| formula | space group | case | lab value | functional | remark | result |
|---|---|---|---|---|---|---|
| tetragonal Ag4Nb | No. 87 | - | - | HSE06 | - | density of states within about 0.2 eV of the Fermi energy 0.701 states/eV per atom |
| ZnNbVO6 | Cm | -2% uniaxial strain along [100] | - | M08-HX | - | calculated smallest direct gap 7.433 eV |
| monoclinic HfMgSi2O7 | No. 5 | - | - | PBEsol | - | m_h* (harmonic average over directions) 2.357 m₀; median of the energy distribution of optical transitions 10.77 eV |
| tetragonal Ta2Se | No. 129 | - | band gap 0 eV (a metal, no gap) | HSE06+D3(BJ) | - | calculated bandgap energy 0.00 eV |
| tetragonal Pt2YGe2 | No. 139 | - | - | AM05 | - | calculated bandgap energy 0.00 eV |
| tetragonal Cd5OTe4 | No. 119 | at 1 GPa | - | PBEsol | - | calculated smallest direct gap 0.475 eV |
| orthorhombic VPSiO | No. 26 | - | - | PBEsol | not the ground state | theoretical density 3.861 g/cm^3; average distance from each atom to its closest neighbor 1.979 Å; cell length a 3.364 Å; lattice constant b 6.763 Å; lattice constant c 4.765 Å; mean bond length between the V site and its 5 nearest neighbours 2.381 Å |
| Bi-I | - | +1.5% uniaxial strain along [11-20] | - | LDA | doubtful: the k-mesh, or the interpolation on it, may be too coarse | density of states within about 0.2 eV of the Fermi energy 0.096 states/eV per atom |
| orthorhombic BiIn2Cu3 | No. 38 | - | - | r2SCAN | - | density of states within about 0.2 eV of the Fermi energy 0.333 states/eV per atom |
| monoclinic V2FeS6 | No. 12 | - | - | r2SCAN+D3(BJ) | - | cell volume per atom 16.9 Å3/atom |
| tetragonal VK2Cl5Br | No. 107 | - | - | PET-OMat-S (machine-learned potential) | - | formation enthalpy -1.66 eV atom⁻¹ |
| cubic HfK2PoO6 | No. 225 | - | - | SCAN+rVV10 | doubtful | m_h* (harmonic average over directions) 1.417 m₀ |